Calculated properties

BaZrN2 (space group #122) by SCAN -> E_f -1.46 eV atom⁻¹
Ca2MgSe3 (space group #164) by PBEsol+D3(BJ) -> E_f -1.94 eV atom⁻¹
HgZn4Se3Te2 (space group R3m) by r²SCAN -> E_f -0.60 eV atom⁻¹
Sn4Ge3Pb3 (space group #160) by rev-vdW-DF2 -> E_f 0.15 eV atom⁻¹
WPtCu (space group #129) by SCAN+rVV10 (remark: doubtful: it includes the strain energy of another functional's geometry) -> E_f -0.20 eV atom⁻¹
ordered Si0.5Ge0.125Sn0.375 (space group #3) by r²SCAN -> E_f 0.14 eV atom⁻¹
YRu2Cu2C (space group #123) by BLYP (remark: doubtful: it includes the strain energy of another functional's geometry) -> E_f -0.13 eV atom⁻¹
TiCu (space group Cmmm) by TPSS -> E_f -0.04 eV atom⁻¹; vs observed: TiCu (P4/nmm): formation enthalpy = -22.2 kJ/mol (powder, calorimetry)
Ga3AlSb2As2 (space group #38) by LDA -> E_f -0.20 eV atom⁻¹
Cr2Zn (space group #139) by GGA-PBEsol (remark: not the ground state; doubtful) -> E_f 0.16 eV atom⁻¹
LaScSb (space group I4/mmm) by PET-OMAD-S (machine-learned potential) -> E_f -0.88 eV atom⁻¹
CsNa4H5 (space group C2/m) by r²SCAN -> E_f -0.23 eV atom⁻¹